DFT results

Mo2N [I41/amd] by PET-OMat-S (machine-learned potential) -> energy of formation -0.3 eV/atom; vs lab value: formation enthalpy -81.9 kJ/mol, or -0.283 eV per atom (at 298 K, by combustion calorimetry)
tetragonal CsMg4Bi3 [#123] by LAK -> energy of formation -0.3 eV/atom
hexagonal AgCuIn [#187] by DFT-r2SCAN -> energy of formation 0.1 eV/atom
Hf4N [Cmce] by DFT-PBEsol -> energy of formation -0.8 eV/atom
orthorhombic ZnGeO3 [#38] by SOGGA -> energy of formation -1.6 eV/atom
tetragonal Fe3Co4 [#139] by DFT-r2SCAN (remark: doubtful: it includes the strain energy of another functional's geometry) -> energy of formation -0.2 eV/atom
orthorhombic Sr4Ag3Ga [#25] by rVV10 (remark: doubtful: it includes the strain energy of another functional's geometry) -> energy of formation -0.4 eV/atom
monoclinic CoPt4Ni8 [#12] by DFT-PBEsol -> energy of formation -0.1 eV/atom
MgZrCo2 [Fm-3m] by DFT-HSE06 -> energy of formation 0.0 eV/atom
tetragonal HfFe2Pd9 [#123] by DFT-r2SCAN (remark: doubtful: it includes the strain energy of another functional's geometry) -> energy of formation -0.4 eV/atom
tetragonal Ag4Pt4Bi [#139] by WC (remark: doubtful: it includes the strain energy of another functional's geometry) -> energy of formation 0.1 eV/atom
PbHf5C3Ge3 [P3m1] by DFT-r2SCAN -> energy of formation -0.1 eV/atom